According to r²SCAN+D3(BJ), In3Se2S (Cm) has an a of 20.63 Å, a cell length b of 3.974 Å, a unit cell dimension c of 8.658 Å, a density of 5.186 g cm⁻³, an avg. NN distance r_NN of 2.594 Å and a cell angle beta (conventional cell) of 105.4 degrees.
According to DFT-PBE, the (100) surface of WMoN (I-4m2) (6.3 Å film) (remark: doubtful: it includes the strain energy of another functional's geometry) has a γ_surf of 1.95 J/m^2.
At the revPBE level, the (110) surface of Cu4Zn (I4/m) (4.1 Å film) shows an average DOS within approximately ±0.2 eV of the Fermi level of 0.309 states/eV per atom.
At the DFT-PBE level, the CoRh (110) surface (P4/mmm) (d_slab = 5.6 Å) shows a γ_surf of 2.37 J/m^2.
At the HSE06@PBE level, the aluminum tantalate (100) surface (I-4m2) (d_slab = 7.6 Å) shows an ionization potential (IP) of 8.16 eV.
According to DFT-PBEsol, the (101) surface of β-copper(I) tetraiodomercurate(II) (d_slab = 11.1 Å) has a conduction band minimum below the vacuum level of 3.98 eV.
According to DFT-PBEsol, a N(O) center in scheelite strontium tungstate (I4_1/a) (N doping level: 6.25%) has a total magnetization of the cell of 1 Bohr magnetons and a largest local magnetic moment (spin contribution) of 0.467 Bohr magnetons.
According to DFT-PBEsol, the CV2 (10-10) surface (P-3m1) (d_slab = 7.5 Å) has a γ_surf of 3.58 J/m^2.
At the DFT-PBEsol level, a neutral As(Al) center in Ti2Pt2AlAs (Pmn2_1) (24-atom supercell, referenced to the pure elements) shows an E_f of 0.28 eV.
According to r²SCAN+D3(BJ), a neutral P interstitial in Ga4P3As (Amm2) (32-atom cell, from the pure elements) (remark: doubtful: it includes the strain energy of another functional's geometry) has an E_f of 3.71 eV.
According to DFT-PBEsol, Co3CuAg2Sn2 (Pmm2) has a net magnetic moment μ of 0.41 μB/atom.
At the HSE06@PBE level, hafnon (hafnium silicate) shows a calculated electronic band gap of 7.28 eV. As measured, HfSiO4 (amorphous) has a band gap of 6.0 eV.
At the DFT-PBE level, a Cu(Zn) center in Mg2CdZnO4 (R3m) (1/4 substitution) shows a calculated widest DOS gap near the Fermi level E_F of 0.374 eV and a calculated HOMO-LUMO energy gap ΔE_HL of 0.374 eV.
At the DFT-PBEsol level, Cd2SSe (P4/mmm) (remark: doubtful) shows an average DOS within approximately ±0.4 eV of the Fermi level of 0.122 states/eV per atom.
At the DFT-r2SCAN level, the In2GaAlP4 (11-20) surface (P3m1) (d_slab = 10.1 Å) shows a conduction band minimum below the vacuum level of 3.77 eV.
At the DFT-r2SCAN level, a neutral Vac(H) center in cubic rubidium magnesium hydride (cell size N_atoms = 40) shows a total magnetization of the cell of 1 Bohr magnetons and a largest local magnetic moment (spin contribution) of 0.035 Bohr magnetons.
According to PBE+D3(BJ), HfSn3Se8 (P2/m) has an atomic volume of 25.3 A^3/atom.
According to DFT-PBE, the (110) surface of MoNiSi (F-43m) (4.0 Å film) (remark: doubtful) has an average DOS within approximately ±0.2 eV of the Fermi level of 0.712 states/eV per atom and a largest local magnetic moment (spin contribution) of 0.000 Bohr magnetons.
According to DFT-PBEsol, a neutral Ga(Te) center in Ga2S2Te (I4_1md) (cell size N_atoms = 30) has an average displacement of first-nearest-neighbor atoms away from the defect site of -0.046 Å and a largest atomic shift in the host crystal of 0.081 Å.
At the DFT-HSE06 level, zinc silicon nitride (P3m1) shows a calculated widest DOS gap near the Fermi level E_F of 1.901 eV and a calculated HOMO-LUMO energy gap ΔE_HL of 1.901 eV.
According to WC, a two-dimensional (2D) nanosheet of platinum diselenide (remark: doubtful: the average over energy may be far from the value at the Fermi level itself, and can even change the other way) has an average DOS within approximately ±0.4 eV of the Fermi level of 0.012 states/eV per atom.
At the DFT (LDA) level, a two-dimensional (2D) nanosheet of Sb4Se3Te3 (Pm) (1L) shows a calculated minimum vertical band gap of 0.655 eV.
According to DFT-PBE, the (100) surface of TiWTe8 (P422) (19.3 Å film) has a WF of 4.72 eV.
At the MS2 level, Na6ZnSn2 (C2/m) shows an average DOS within approximately ±0.4 eV of the Fermi level of 0.145 states/eV per atom.
According to PBE+D3(BJ), a two-dimensional (2D) nanosheet of BiSbTe3 (R3m) (2 ML) (remark: doubtful) has a conduction band minimum below the vacuum level of 4.31 eV.
According to DFT-PBEsol, BaTiO3 (Pm) has an a of 4.005 Å, a cell length b of 3.954 Å and a unit cell dimension c of 4.005 Å.
At the DFT (LDA) level, r-BN (R3m) shows an atomic volume of 8.5 A^3/atom. Experiment gives BN (F-43m) a volume of 5.91 Å³/atom (diffraction).
According to DFT (LDA), the (010) surface of GeSnO4 (Cmmm) (13.3 Å film) has a conduction band minimum below the vacuum level of 6.99 eV.
According to DFT-PBEsol, La6In8ICl (I4/m) has a density of 7.173 g cm⁻³, an avg. NN distance r_NN of 2.972 Å, an a of 8.647 Å, a unit cell dimension c of 11.85 Å, a mean interatomic distance between chlorine and its 6 nearest neighbouring atoms of 3.067 Å and a mean interatomic distance between iodine and its 6 nearest neighbouring atoms of 3.247 Å.
At the HSE06@PBE level, a two-dimensional (2D) nanosheet of Ge2NI (Pmn2_1) (2 ML) shows a calculated minimum vertical band gap of 1.448 eV.
According to LAK, the Pb3Se2Te (100) surface (Immm) (d_slab = 6.7 Å) has a calculated electronic band gap of 0.00 eV.
According to DFT-PBEsol, the Zn5S3Te2 (100) surface (C2) (d_slab = 13.4 Å) has a γ_surf of 0.75 J/m^2.